Simulation summary

[GGA-PBEsol] tetragonal SSeZn₂ (P4̄m2), -2% biaxial strain in the (001) plane: elastic constant C33 = 110.8 GPa, elastic constant C44 = 42.55 GPa, energy relative to the unstrained structure = 5.237 meV/atom, direction-averaged in-plane stress σ_ip (positive for tension) = -1.898 GPa, Poisson's ratio (Hill) = 0.324, longitudinal sound speed in the polycrystalline material = 4.910 km s⁻¹
[r2SCAN meta-GGA] MgZnSe2 (R-3m), +2.25% shear strain between [11-20] and [0001] (remark: doubtful): harmonic mean of the directional hole effective masses = 0.543 m0
[GGA-PBE] AuCu3-type In₃Sc: DOS near E_F (about ±0.2 eV) = 0.498 states/eV per atom
[GGA-PBEsol] cubic CdO₄Zn₃ (P4̄3m) (remark: doubtful: the gap is so narrow that the bands may be inverted): conduction-band effective mass = 0.06 m0
[DFT-LDA] trigonal C₂SiTa (P3m1): DOS near E_F (about ±0.2 eV) = 0.498 states/eV per atom, mean Fermi speed = 3.316 10⁵ m/s
[rigid-ion Morse (force field)] MgZnO2 (R-3m), +0.8% uniaxial strain along [1-100] (remark: without LO-TO splitting): ω_max(Γ) = 703 cm-1
[GGA-PBEsol] rhombohedral BeSe₂Zn (R3m), +1.5% biaxial strain in the (0001) plane: calculated VBM–CBM gap = 2.19 eV
[DFT-LDA] rutile SnO2 (P42/mnm), -1.5% biaxial strain in the (001) plane: energy relative to the unstrained structure = 5.385 meV/atom, direction-averaged in-plane stress σ_ip (positive for tension) = -5.009 GPa
[PET-OMAD-S (machine-learned potential)] cubic C (carbon) (Fd3̄m), at 6 GPa: bulk modulus = 448 GPa; vs lab value: C (diamond, Fd-3m) at ambient pressure: bulk modulus 443 GPa
[GGA-PBEsol] ceria (CeO2) (Fm-3m), -1% uniaxial strain along [111]: lowest optical phonon frequency at Γ (imaginary shown as negative) = 279.6 cm-1
[PBE+D3(BJ)] rutile magnesium fluoride (P4₂/mnm), -2% uniaxial strain along [001]: volume per atom = 10.9 Å^3/atom; vs lab value: unstrained MgF2 (P42/mnm): volume 10.88 Å³/atom (diffraction)
[GGA-PBE] tetragonal Re₂TaTi (P4mm): DOS near E_F (about ±0.2 eV) = 0.511 states/eV per atom, mean Fermi speed = 5.308 10⁵ m/s